First-principles data

compound, symmetry, theory, atomic volume [A^3/atom], experimental value
monoclinic Sc₂GeTe₄, C2/m, DFT-r2SCAN, 30, -
cubic Tl₂PbO₄, Fd3̄m, DFT-HSE06, 16, -
Co10Ge3O16, R-3m, r²SCAN+U, 10, "volume 10.18 Å³/atom (295 K, diffraction)"
thortveitite-type calcium pyroarsenate, -, DFT-r2SCAN, 14, -
orthorhombic UReB₄, Pbam, r²SCAN+rVV10, 10, -
tetragonal Nb₃Se₂, I4/mmm, vdW-DF3-opt2, 19, -
tetragonal Cu₄MnTe₄, I4̄2m, DFT-r2SCAN, 23, -
rhombohedral DyH₂I, R3̄m, optB86b-vdW, 17, -
orthorhombic ScMg₅, Cmmm, DFT-r2SCAN, 23, -
orthorhombic indium tungstate, Pbcn, DFT-r2SCAN, 19, volume 18.38 Å³/atom (diffraction)
pyrochlore yttrium hafnate, Fd3̄m, r²SCAN+rVV10, 13, -
La6Ir3Te, P21/m, r²SCAN+rVV10, 30, -
cubic Gd₇LuV₈F₄₈, Fm3̄m, r²SCAN+U, 18, -
tetragonal TiCo₂Al₅, I4/mmm, DFT-r2SCAN, 14, -
La3Ga5ZrO14, P321, DFT-r2SCAN, 13, -
tetragonal MgV₄O₉, P4/n, r²SCAN+U, 11, -